{"compound": "orthorhombic C1 Hf1 N2 Nb2", "space_group": "Imm2", "system": "uniaxially strained by +2.4% along [010]", "method": "PET-MAD-S 1.6 (machine-learned potential)", "energy relative to the unstrained cell [meV/atom]": 9.766, "uniaxial stress, positive in tension [GPa]": 11.14}
{"compound": "SnSi4C5", "space_group": "I-4", "method": "MACE-MPA-0 (machine-learned potential)", "elastic constant C44 [GPa]": 179.8, "Poisson's ratio (Hill average)": 0.213, "Vickers hardness (empirical estimate) [GPa]": 20.23, "longitudinal speed of sound in a polycrystal [km/s]": 9.364, "transverse speed of sound in a polycrystal [km/s]": 5.651, "elastic Debye temperature [K]": 823.6}
{"compound": "Sn2CO6", "space_group": "C222", "method": "PBE+D3(BJ)", "calculated band gap [eV]": 1.6}
{"compound": "trigonal La2 Lu1 O6 Y1", "space_group": "P3m1", "method": "B3LYP", "calculated smallest direct gap [eV]": 5.540}
{"compound": "cubic B6 Ni20 Sn3", "space_group": "Fm-3m", "system": "uniaxially strained by +3% along [111]", "method": "DFT-PBEsol", "net moment [μB per atom]": 0.0}
{"compound": "orthorhombic Br1 Mg1 Ni1 P1", "space_group": "Pmm2", "method": "DFT-PBEsol", "density of states within about 0.2 eV of the Fermi level [states/eV per atom]": 0.693, "mean Fermi velocity [10⁵ m/s]": 3.240}
{"compound": "trigonal Al1 Ga5 N6", "space_group": "P3m1", "system": "biaxially strained by -2.4% in the (0001) plane", "method": "GW (G₀W₀@PBE)", "calculated band gap [eV]": 3.5}
{"compound": "trigonal ordered CuGa0.5Al0.5O2", "space_group": "P-3m1", "system": "biaxially strained by +3.6% in the (10-10) plane", "method": "MACE-MPA-0 (machine-learned potential)", "volume [Å³ per atom]": 11}
{"compound": "orthorhombic Cr1 O7 Sr1 V2", "space_group": "Pmmn", "method": "DFT-r2SCAN", "largest spin moment on one atom [μB]": 2.100}
{"compound": "hexagonal B1 N1", "space_group": "P-6m2", "system": "biaxially strained by +2% in the (0001) plane", "method": "r²SCAN+rVV10", "lattice constant a [Å]": 2.552, "lattice constant c [Å]": 6.458, "density [g/cm³]": 2.263, "mean distance to the nearest neighbour [Å]": 1.473, "shortest distance from N to its first shell of neighbours [Å]": 1.473, "longest distance from N to its first shell of neighbours [Å]": 1.473, "measured": "unstrained B1 N1 (cubic (zincblende), F-43m): density 3.5 g/cm³ (X-ray lattice constant); unstrained B1 N1 (α, hexagonal, P-6m2): a = 2.504, c = 6.661 Å"}
{"compound": "tetragonal As2 La1 Ru2", "space_group": "I4/mmm", "method": "DFT-r2SCAN", "lowest optical phonon at the zone centre (negative if imaginary) [cm⁻¹]": 89.07}
{"compound": "trigonal Mo1 Nb1 S2 Se2", "space_group": "P3m1", "method": "rev-vdW-DF2", "density of states within about 0.2 eV of the Fermi level [states/eV per atom]": 0.476}
{"compound": "hexagonal Sb1 Sn1", "space_group": "P-6m2", "system": "at the lattice parameters of PbSb", "method": "DFT-PBE", "density of states within about 0.2 eV of the Fermi level [states/eV per atom]": 0.606}
{"compound": "β-Mn2V2O7", "space_group": "C2/m", "system": "+3% uniaxial strain along [100]", "method": "DFT-r2SCAN", "hole mass (harmonic mean over directions) [m_e]": 1.149, "largest spin moment on one atom [μB]": 4.397, "uniaxial stress, positive in tension [GPa]": 1.734, "measured": "unstrained Mn2V2O7 (alpha, triclinic, P-1): ordered moment 5.19 μB (single crystal, for Mn, 4 K, single-crystal neutron diffraction refinement)"}
{"compound": "monoclinic As2 Ga3 Sb1", "space_group": "P2/m", "method": "DFT-r2SCAN", "energy of formation [eV per atom]": 0.0}
{"compound": "monoclinic Ge1 Ir1 Ni1 Si1", "space_group": "Pm", "system": "biaxially strained by -2.25% in the (001) plane", "method": "DFT-PBEsol", "volume [Å³ per atom]": 13}
{"compound": "orthorhombic C3 Hf1 Ta2", "space_group": "Immm", "system": "biaxially strained by -1% in the (001) plane", "method": "DFT (LDA)", "longest distance from Ta to its first shell of neighbours [Å]": 2.216, "strain normal to the (001) plane [%]": 0.573}
{"compound": "monoclinic Ge2 Mg1 Sb4 Sn1", "space_group": "Cm", "system": "uniaxially strained by +3% along [010]", "method": "MACE-MPA-0 (machine-learned potential)", "volume [Å³ per atom]": 27}
{"compound": "orthorhombic ordered Nb0.25Ta0.75Si", "space_group": "Pmm2", "method": "DFT (LDA)", "density [g/cm³]": 10.07, "mean distance to the nearest neighbour [Å]": 2.638, "lattice constant a [Å]": 3.198, "lattice constant b [Å]": 7.963, "lattice constant c [Å]": 4.842, "mean distance from the Nb site to its 10 nearest neighbours [Å]": 2.746}
{"compound": "trigonal O2 Se1 Y2", "space_group": "P-3m1", "system": "uniaxially strained by -2% along [0001]", "method": "HSE06@PBE", "calculated smallest direct gap [eV]": 3.501}
{"compound": "monoclinic ordered W0.25Mo0.75O3", "space_group": "Pm", "system": "biaxially strained by -1.5% in the (001) plane", "method": "HSE06@PBE", "calculated band gap [eV]": 2.6}
{"compound": "rhombohedral ordered LiGa0.5Al0.5Ge", "space_group": "R3m", "system": "[11-20]–[0001] shear strain: +1.8%", "method": "DFT-PBE", "mean distance to the nearest neighbour [Å]": 2.603, "shortest distance from Al to its first shell of neighbours [Å]": 2.600, "longest distance from Al to its first shell of neighbours [Å]": 2.620}
{"compound": "tetragonal Nb1 O4 Y1", "space_group": "P-4m2", "method": "revTPSS", "hole mass (harmonic mean over directions) [m_e]": 1.332}
{"compound": "SrMg2N2", "space_group": "P-3m1", "system": "-1.2% biaxial strain in the (0001) plane", "method": "DFT-PBE", "remark": "without LO-TO splitting", "top optical phonon [cm⁻¹]": 482}
{"compound": "wurtzite CdS", "method": "DFT-HSE06", "calculated band gap [eV]": 2.1, "measured": "band gap 2.4 eV (295 K)"}
{"compound": "monoclinic Hf1 N1 Zr1", "space_group": "Pm", "method": "optB88-vdW", "remark": "doubtful: it includes the strain energy of another functional's geometry", "energy of formation [eV per atom]": -1.4}
{"compound": "hexagonal Al9 As5 Fe1 Mg3", "space_group": "P-62m", "method": "DFT-PBE", "net moment [μB per atom]": 0.0}
{"compound": "pyrochroite H2MnO2", "space_group": "P-3m1", "method": "PBE+D2", "remark": "not the ground state; doubtful: it includes the strain energy of another functional's geometry", "energy of formation [eV per atom]": -1.2, "measured": "formation enthalpy -695.4 kJ/mol, or -1.441 eV/atom (298 K, precipitate)"}
{"compound": "orthorhombic Co1 Fe3 Ni8", "space_group": "Pmmm", "method": "PET-OMat-S (machine-learned potential)", "energy of formation [eV per atom]": -0.1}
{"compound": "tetragonal Ca1 Cl1 Mo1 S2", "space_group": "I-4m2", "system": "uniaxially strained by +3% along [100]", "method": "DFT (LDA)", "volume [Å³ per atom]": 23}
{"compound": "monoclinic ordered Sn0.25Ge0.75Se", "space_group": "Pm", "system": "(001)-plane biaxial strain: +3%, cell clamped out of plane", "method": "rev-vdW-DF2", "hole mass (harmonic mean over directions) [m_e]": 0.593, "energy relative to the unstrained cell [meV/atom]": 11.01, "mean in-plane stress, positive in tension [GPa]": 2.292}
{"compound": "alpha-quartz SiO2", "space_group": "P3121", "method": "DFT-PBE", "volume [Å³ per atom]": 13, "measured": "volume 12.55 Å³/atom (diffraction)"}